crystal, space group, case, theory, remark, result, measured
Cd3SeTe2, #156, "P3m1-ordered, unlike-pair fraction 17%", PET-OMAD-S+D3(BJ) (machine-learned potential), -, relative energy vs. the P3m1 ordering with 33% heteroatomic pairs -1.345 meV per atom, -
SiC, P-6m2, -, rSCAN, -, average DOS within approximately ±0.2 eV of the Fermi level 0.260 states/eV per atom; mean Fermi velocity ⟨v_F⟩ 11.39 10⁵ m/s, -
CuNbO3, #167, -3% uniaxial deformation along [11-20], GLLB-SC, -, theoretical electronic band gap 1.63 eV, unstrained CuNbO3 (C2/m): band gap = 2.0 eV
Ni2SeTe, P-3m1, on the lattice of Cr2SeTe, PW91, -, spin polarisation of the electronic states near the Fermi level -4.74 %; largest single-site spin moment (m_max) 0.857 μB, -
monoclinic zirconium dioxide, -, -, GGA-PBE, -, unit cell dimension a 5.176 angstrom; unit cell dimension b 5.228 angstrom; length of lattice vector c 5.364 angstrom; D_calc 5.721 g/cm^3; mean nearest-neighbour distance 2.088 angstrom; conventional unit-cell parameter β 99.68 deg, "a = 5.145, b = 5.208 Å (monoclinic (baddeleyite), on the paper's own axes), density = 5.7 g/cm³ (monoclinic, given as specific gravity)"
B2 AgZn, -, -, GGA-PBEsol, without LO-TO splitting, highest Γ-point phonon frequency 162 cm⁻¹, -
lithium antimonate, #148, -, r²SCAN, -, wavenumber of the lowest-lying optical phonon at the Brillouin zone centre (negative if imaginary) 145.3 cm⁻¹; average ε_∞ 3.349; direction-averaged n(0) 1.830; extraordinary minus ordinary refractive index -0.191, -
h-ScN, P63/mmc, -, GGA-PBEsol, -, theoretical smallest direct gap 1.043 eV, "ScN (rock-salt, Fm-3m): smallest direct gap = 2.1 eV"
boron nitride, #187, -, rVV10, -, volume per atom 9.1 Å3/atom, BN (F-43m): volume = 5.91 Å³/atom (diffraction)
ordered Hf0.5Zr0.5O2, #14, -, LAK, doubtful: it includes the strain energy of another functional's geometry, relative energy vs. the Pc polymorph 26.85 meV per atom, -
WReS3Se, #156, -, PBE+D3(BJ), -, net magnetic moment μ 0.09 μ_B/atom, -
aluminium phosphide, -, nanosheet, HSE06@PBE, -, ionisation energy 5.85 eV, -
Bi3SbSe3Te3, #6, -, HSE03, -, theoretical smallest direct gap 0.611 eV, -
zinc-blende AlAs, F-43m, "+1.6% biaxial strain in the (110) plane, other dimensions held", GGA-PBE, -, "harmonic mean of the directional hole effective masses 0.208 m_e; strain energy E_s 5.918 meV per atom; average in-plane normal stress (+ tensile, − compressive) 2.460 GPa", -
ordered NbAs0.5P0.5, #8, -, PET-OMAD-S (machine-learned potential), -, volume per atom 16.4 Å3/atom, -
Pb2BiNbO6, #123, -, PBEsol+U, -, volume per atom 15.0 Å3/atom, -
C14 Laves phase TiFe2, #194, "(11-20) plane strained biaxially by +2%, remaining dimensions unchanged", EAM (force field), -, "strain energy E_s 13.72 meV per atom; average in-plane normal stress (+ tensile, − compressive) 7.943 GPa", -
InAlC, F-43m, -, GGA-PBEsol, -, wavenumber of the lowest-lying optical phonon at the Brillouin zone centre (negative if imaginary) -86.59 cm⁻¹, -
HfRe2, P63/mmc, -0.75% biaxial strain in the (0001) plane, GGA-PBEsol, -, wavenumber of the lowest-lying optical phonon at the Brillouin zone centre (negative if imaginary) 74.86 cm⁻¹, -
CoNi4Si10, #139, -1% uniaxial deformation along [100], GGA-PBEsol, -, volume per atom 12.8 Å3/atom, -
cobalt aluminum oxide, #227, -, RPBE, not the ground state, largest single-site spin moment (m_max) 2.556 μB, "ordered moment = 1.9 μB (spinel, for Co, 3 K, neutron powder diffraction)"
ordered Sn0.75Si0.25, #115, +1.6% uniaxial deformation along [110], WC, -, "strain energy E_s 1.246 meV per atom; uniaxial stress (+ tensile, − compressive) 0.831 GPa", -
rubidium chloride, #225, with the lattice vectors of KCl, GW (G0W0 from PBE), -, theoretical electronic band gap 8.15 eV, "unstrained RbCl (rocksalt, Fm-3m): band gap = 8.2 eV (80 K, direct, Γ15(3/2)-Γ1 interband threshold, optical absorption)"
ScSn2BiO6, #44, at 2 gigapascals, GGA-PBE, -, harmonic mean of the directional hole effective masses 0.862 m_e, -